In the lab, MnCoGe (hexagonal Ni2In-type, P63/mmc) shows an ordered moment of 2.4 μB (for Mn, NMR). In the lab, MnCoGe (orthorhombic TiNiSi-type, Pnma) shows a saturation moment per atom of 1.287 μB (literature measurement).
Task: estimate the r²SCAN result for MnCoGe (P6_3mc) (remark: the magnetic order is undecided).
Answer: largest atomic moment 3.55 μB, magnetisation 0.00 T, size of the spin polarisation at Fermi level 0.00 % and lead of parallel spins over the best other order -2 meV per magnetic atom